Calculated properties

## Na2K2ZnBi2 (space group R-3m)
PBE0 results
theoretical minimum direct energy gap: 1.454 eV

## MgHfN2 (space group P3m1), -0.5% biaxial strain parallel to (11-20)
rMGGAC results
theoretical Eg: 3.04 eV

## Nb3VAu2 (space group C2/m)
LDA results
remark: doubtful: it includes the strain energy of another functional's geometry
relative energy E_rel (reference: Amm2 ordering): 0.204 meV/atom

## Rb3RhO4 (space group I4/mmm), -2% strain applied along the [100] axis
HSE06 results
theoretical Eg: 1.07 eV

## Cr2NiAg (space group P4/mmm)
r2SCAN results
ν_VRH: 0.290

## InGaTe3 (space group Cmc2_1)
HSE06+D3 results
ρ_calc: 5.831 g/cm^3
mean distance to the closest neighbouring atom: 2.672 angstrom
length of lattice vector a: 4.229 angstrom
lattice constant b: 21.98 angstrom
cell parameter along the c axis: 6.953 angstrom
Te-site bond distance averaged over the first neighbor shell: 2.799 angstrom

## Mn3Co3Ni2 (space group Immm)
HSE06 results
remark: doubtful: the cell isn't fully relaxed
ΔHf: -0.11 eV per atom

## α-CuInSe2, [001], [100] shear strain component = +3.6%
PET-OMAD-S (machine-learned potential) results
elastic strain energy: 2.988 meV/atom
shear stress: 1.087 GPa

## C12H12N2Te2 (space group P-1), external pressure of 2 GPa
HSE06+D3 results
atomic volume: 10.2 A^3/atom
experiment: C12H12N2Te2 (P-1) at ambient pressure: volume 11.63 Å³/atom (93 K, diffraction)

## Y4Au3Sb (space group I4/mmm)
HSE06 results
ΔHf: -0.93 eV per atom

## ScPTe (space group P4/nmm)
r2SCAN results
atomic volume: 23.1 A^3/atom

## Li3BiSe4 (space group I4/mmm)
PBEsol results
N(E) within ~0.2 eV of EF: 0.829 states/eV per atom